DFT results

Compound	Space group	Case	Functional	Result	lab value
elpasolite BiCs2F6Na	Fm-3m	-	r2SCAN	orientationally averaged effective hole mass (harmonic average) 5.703 m₀	-
3R-tungsten(IV) sulfide	R3m	-1.2% biaxial strain in the (0001) plane	GFN1-xTB (tight binding)	orientationally averaged effective hole mass (harmonic average) 0.649 m₀; strain energy Es 3.750 meV per atom; average in-plane stress (tensile positive) -3.028 GPa	WS2 (single layer, P63/mmc): hole mass = 0.4 m_e (monolayer, film, 110 K, ARPES)
zinc-blende AlP	F-43m	+0.75% shear strain between [110] and [001]	r2SCAN	orientationally averaged effective hole mass (harmonic average) 0.365 m₀; strain energy Es 0.244 meV per atom; shear component of the stress tensor 0.507 GPa	-
orthorhombic KO6ScTi2	Amm2	-	r2SCAN	orientationally averaged effective hole mass (harmonic average) 1.602 m₀	-